Simulation summary

RuIr3 intermetallic (space group I4/mmm, no. 139)
functional: optPBE-vdW
calculated band gap: 0.0 eV

γ-SeO2 (space group Pmc2_1, no. 26)
functional: r²SCAN+D3(BJ)
calculated band gap: 4.1 eV

Ta2W3Ru4 intermetallic (space group P-3m1, no. 164)
functional: BEEF-vdW
calculated band gap: 0.0 eV

Zr2Cu2GeSiAs2 (space group P-4m2)
functional: HSE06 hybrid DFT
calculated band gap: 0.0 eV

ordered K3AuI0.5Br1.5 (space group C2, no. 5)
functional: HSE06 hybrid DFT
calculated band gap: 3.8 eV

ordered In0.5Al0.5P (space group I-42d, no. 122), (001) plane strained biaxially by +3%, remaining dimensions unchanged
functional: HISS+SOC
calculated band gap: 2.5 eV
measured: In0.5Al0.5P (zincblende random alloy, F-43m): smallest direct gap = 2.6 eV (film, low-temperature optical absorption)

zinc-blende Si0.5Ge0.5, +3% shear deformation between [001] and [110]
functional: HSE06 hybrid DFT
calculated band gap: 1.0 eV
measured: Si0.5Ge0.5 (alloy, amorphous): optical gap = 1.43 eV (film, hydrogenated a-Si,Ge:H, about 50 at.% Ge, magnetron sputtered, Tauc plot)

SbSeCl (space group P3m1, no. 156)
functional: PBE0
calculated band gap: 2.0 eV